[HSE06@PBE] tetragonal LaBiO2I2 [P4mm, tetragonal], nanosheet, 2 layers: computed smallest direct gap = 2.495 eV
[PBE] trigonal indium gallium antimonide InGa2Sb3 [P3m1, trigonal], point defect v_Sb^{0} (next to 3 Ga and 1 In), 24-atom cell, from the pure elements: defect formation energy = 2.19 eV
[PBEsol] triclinic In6Ga6As2PSb9 [P1, triclinic]: energy of mixing from In2Ga2AsSb3 and In2Ga2PSb3 in the Cm structure = 0.098 meV/atom
[PBEsol] rhombohedral Ge13Si [R3m, rhombohedral]: energy of formation = 0.01 eV per atom
[r2SCAN] α-molybdenum digermanide, (100)-oriented surface, 12.6 Å film (remark: doubtful: it includes the strain energy of another functional's geometry): surface energy = 1.92 J/m²
[PBEsol] orthorhombic PdAuSn8 intermetallic [C222, orthorhombic], (010)-oriented surface, 5.8 Å film: work function = 4.17 eV
[MACE-MPA-0 (machine-learned potential)] ScGaO3 [C2/m], (100) surface, 6.3 Å film: surface energy = 0.50 J/m²
[PBEsol] CoB [Pnma], (001) surface, 5.8 Å film: density of states within about 0.2 eV of the Fermi level = 0.854 states/eV per atom
[PBEsol] tetragonal titanium nickel silicide TiNiSi2 [P4/mmm, tetragonal], point defect Zr_Ti, 25% Zr: density of states within about 0.4 eV of the Fermi level = 0.484 states/eV per atom
[PET-OMat-S (machine-learned potential)] tetragonal Ga2SbP [P-4m2, tetragonal]: energy of mixing from GaSb and GaP in the F-43m structure = 69.26 meV/atom
[PBEsol] α-PbO2-type silica: energy of formation = -2.77 eV per atom [experimental value: SiO2 (alpha quartz, P3121): formation enthalpy = -910.7 kJ/mol (single crystal, 298.15 K)]
[PBE+D3] tetragonal magnesium zinc oxide MgZnO2 [P4/mmm, tetragonal]: volume = 9.7 Å³ per atom
[r2SCAN] cubic Cr3Si (trichromium silicide) [Fm-3m, cubic] (remark: doubtful): net moment = 0.50 μB per atom
[PBE] trigonal Hf3CN2 [P-3m1, trigonal]: volume = 12.0 Å³ per atom
[optB88-vdW] alpha-germanium monosulfide, nanosheet, 1 layer: ionization potential = 4.97 eV [experimental value: GeS (orthorhombic (GeS-type, Pnma)): ionisation energy = 5.7 eV (photoemission)]
[PBE+D3(BJ)] hexagonal tungsten molybdenum sulfide WMoS4 [P-6m2, hexagonal], point defect Cl_S (next to 3 W), 1 in 16: lattice constant a = 3.145 Å, lattice constant c = 12.11 Å, mean distance from the doped site to its 3 nearest neighbours = 2.509 Å, change in volume per atom = -0.368 %
[TASK] cubic titanium ruthenium telluride TiRuTe [F-43m, cubic], point defect Sb_Te, 1 in 8 (remark: doubtful: the moment doesn't fit the electron count, so bands are partly filled on this k-mesh): computed widest gap near the Fermi level = 0.937 eV, computed gap between filled and empty levels = 0.000 eV
[optB88-vdW] cubic potassium antimonide, (110)-oriented surface, 17.4 Å film: ionization potential = 2.00 eV [experimental value: K3Sb (phase not stated): ionisation energy = 2.6 eV (film, photoelectric threshold energy, photoemission threshold)]
[RPBE] InAlGa2As3Sb [P1], Cd substituting for In, 1 in 4: computed gap between filled and empty levels = 0.000 eV
[PBE] cubic Hf4C3N [Pm-3m, cubic], point defect C_N^{0}, 32-atom cell: density of states within about 0.4 eV of the Fermi level = 0.182 states/eV per atom
[vdW-DF-C09] epsilon-Ag3Sn [Pmmn], (100) surface, 4.8 Å film (remark: doubtful: it includes the strain energy of another functional's geometry): surface energy = 1.07 J/m²
[PET-OMAD-S (machine-learned potential)] trigonal Hg3Zn3Se3Te2S [P31m, trigonal]: energy of formation = -0.36 eV per atom
[HSE06@PBE] trigonal SiGe [P3m1, trigonal], (11-20)-oriented surface, 5.9 Å film, hydrogen-capped: ionization potential = 5.14 eV
[PBEsol] trigonal zirconium titanium nitride ZrTi2N3 [P-3m1, trigonal], (10-10)-oriented surface, 10.6 Å film: mean distance to the nearest neighbour = 2.041 Å, distance between the film's outermost nuclei = 9.398 Å, shortest distance between two atoms = 1.930 Å